First-principles data

Experimentally, WB (I41/amd) has a volume of 10.27 Å³/atom (diffraction). β-WB in Cmcm was studied in PET-MAD-S 1.6 (machine-learned potential), where its volume equals 10.3 Å³ per atom. Within PET-OMat-S (machine-learned potential), HfTiGe2Si2 in F222 (-2% uniaxial strain along [100]) is found to have a volume of 16.0 Å³ per atom. ordered BaZr0.5Ti0.5O3 in P4/mmm (+2% [001] uniaxial strain) was studied in PET-OMAD-S (machine-learned potential), where its volume equals 13.7 Å³ per atom. AgHgN in P-6m2 was studied in revPBE+D3(BJ)+SOC, where its volume equals 18.8 Å³ per atom. When unstrained FeTe (P63/mmc) is measured, the volume is 17.67 Å³/atom (diffraction). Within LDA, hexagonal FeTe in P63/mmc (-0.5% uniaxial strain along [0001]) (remark: doubtful) is found to have a volume of 17.7 Å³ per atom. When RbBr (Fm-3m) is measured, the volume is 40.65 Å³/atom (diffraction). Within PET-MAD-S 1.6 (machine-learned potential), CsCl-type RbBr in Pm-3m is found to have a volume of 35.5 Å³ per atom. Within GFN1-xTB (tight binding), InAl5P2As4 in Pmm2 (+1.2% (010) biaxial strain) is found to have a volume of 22.6 Å³ per atom. InGaAlN3 in P3m1 (+1.2% [0001] uniaxial strain) was studied in GGA-PBEsol, where its volume equals 12.5 Å³ per atom. Within PET-OMat-S (machine-learned potential), CaCNSb in R3m is found to have a volume of 24.1 Å³ per atom. Within GGA-PBE, Mn2FeNi in P2/m (remark: doubtful) is found to have a volume of 11.3 Å³ per atom. ordered Zr0.5Hf0.5O2 in P-4m2 was studied in GGA-PBEsol, where its volume equals 10.9 Å³ per atom. SnSb2Se2Te2 in R-3m (-0.8% biaxial strain in the (0001) plane) was studied in PET-OMat-S (machine-learned potential), where its volume equals 28.7 Å³ per atom. Lu2ZnS4 in Fd-3m was studied in GGA-PBEsol, where its volume equals 21.8 Å³ per atom. ordered Hf0.25Ti0.75O2 in Cm was studied in MACE-MPA-0 (machine-learned potential), where its volume equals 13.0 Å³ per atom. K2SnGeCl6 in Pm (-0.75% biaxial strain in the (100) plane) was studied in PET-OMAD-S (machine-learned potential), where its volume equals 29.1 Å³ per atom. Within GGA-PBEsol, SeCrO6 in P4cc (P = 2.5 GPa) is found to have a volume of 11.9 Å³ per atom. Within PBE+D3(BJ), Sc2Bi2AsCl in P3m1 is found to have a volume of 25.1 Å³ per atom. Within GGA-PBEsol, ordered Hf0.5Zr0.25Ti0.25O2 in C222 is found to have a volume of 13.3 Å³ per atom. In experiments on TaN (P6/mmm), the volume is 11.28 Å³/atom (diffraction). TaN in P6_3/mmc was studied in PET-OMAD-S (machine-learned potential), where its volume equals 10.6 Å³ per atom. InGaSe2Te in R3m was studied in PBE+D3(BJ), where its volume equals 24.5 Å³ per atom. YScTa2O8 in P2 was studied in rSCAN, where its volume equals 12.2 Å³ per atom. Within PBE+U, Mn2Zn2OF6 in Fd-3m is found to have a volume of 12.5 Å³ per atom. Al4TeSeS2 in P3m1 was studied in LDA, where its volume equals 23.7 Å³ per atom. Within PBE+U, Sr2NbZrO6 in P4/mmm is found to have a volume of 14.0 Å³ per atom. In the lab, NiWO4 (P2/c) shows a volume of 10.65 Å³/atom (diffraction). Within PET-OMat-S (machine-learned potential), NiWO4 in P2/c is found to have a volume of 11.2 Å³ per atom. Within SevenNet-l3i5 (machine-learned potential), cubic SrHfO3 in Pm-3m is found to have a volume of 14.2 Å³ per atom. Hf2CSi in R-3m (P = 2 GPa) was studied in GGA-PBE, where its volume equals 15.4 Å³ per atom. Within GGA-PBE, ordered Zr0.5Ti0.5TaSi2 in Pmm2 is found to have a volume of 16.2 Å³ per atom. Within GGA-PBE, SrAl2SnO6 in R32 is found to have a volume of 10.8 Å³ per atom. ordered Ge0.5SiSn0.5C in Cm was studied in optB88-vdW, where its volume equals 15.7 Å³ per atom. Experiment gives YAlO3 (P63/mmc) at ambient pressure a volume of 12.34 Å³/atom (diffraction). Within PET-OMat-S (machine-learned potential), YAlO3 in R-3 (P = 2 GPa) is found to have a volume of 11.4 Å³ per atom. ordered AlSb0.25P0.25As0.5 in Pm (-0.75% [001] uniaxial strain) was studied in GGA-PBEsol, where its volume equals 23.7 Å³ per atom.